First-principles data

UAu$_2$Si$_2$ (I4/mmm) by r²SCAN → average volume per atom 19 Å³/atom
Ba$_2$Rh (Fm$\bar{3}$m) by GGA-PBE → average volume per atom 36 Å³/atom
BaZr$_2$SeS$_3$ (I4/mmm) by r2SCAN+rVV10 → average volume per atom 24 Å³/atom
NaInSi$_2$O$_6$ pyroxene by r²SCAN → average volume per atom 12 Å³/atom [measured: volume = 11.59 Å³/atom (diffraction)]
(H3O)Br (R3m) by r²SCAN → average volume per atom 14 Å³/atom
Pd$_2$CuAg$_5$ (I4mm) by r²SCAN → average volume per atom 16 Å³/atom
ScNb$_4$ (P4/nmm) by GGA-PBE → average volume per atom 19 Å³/atom
Hf$_4$IrTl (P4/mmm) by r²SCAN → average volume per atom 21 Å³/atom
PdTl (Pm$\bar{3}$m) by r2SCAN+rVV10 → average volume per atom 19 Å³/atom
CaY2Cu3Si3 (Amm2) by r²SCAN → average volume per atom 19 Å³/atom
Li3TeI (P-3m1) by r2SCAN+rVV10 → average volume per atom 27 Å³/atom
SrPd$_3$ (Pm$\bar{3}$m) by r²SCAN → average volume per atom 19 Å³/atom
Tl$_2$ZrS$_3$ (P2$_1$/m) by r2SCAN+rVV10 → average volume per atom 25 Å³/atom [measured: volume = 25.30 Å³/atom (293 K, diffraction)]
La$_2$Rh$_2$InSnGe$_2$ (Immm) by r²SCAN → average volume per atom 23 Å³/atom
SrPd2Si2 (I4/mmm) by r2SCAN+rVV10 → average volume per atom 18 Å³/atom
Tb$_2$ThNi$_2$ (C2/m) by r²SCAN → average volume per atom 23 Å³/atom
RbSnTeCl (Pmn2$_1$) by HSE → average volume per atom 36 Å³/atom
Rb$_3$AlS$_3$ (C2/m) by r²SCAN → average volume per atom 32 Å³/atom
matlockite-type PbBrF by HSE06+D3 → average volume per atom 22 Å³/atom [measured: volume = 22.10 Å³/atom (diffraction)]
OsBe$_2$H$_6$ (Fm$\bar{3}$m) by r²SCAN → average volume per atom 6 Å³/atom
Ba3IrC (Cmcm) by r2SCAN+rVV10 → average volume per atom 39 Å³/atom
D019 Mg$_3$Cd by r²SCAN → average volume per atom 21 Å³/atom
SmIr2Si2 (I4/mmm) by GGA-PBEsol → average volume per atom 16 Å³/atom
RhB$_3$S$_3$ (Cm) by r²SCAN → average volume per atom 12 Å³/atom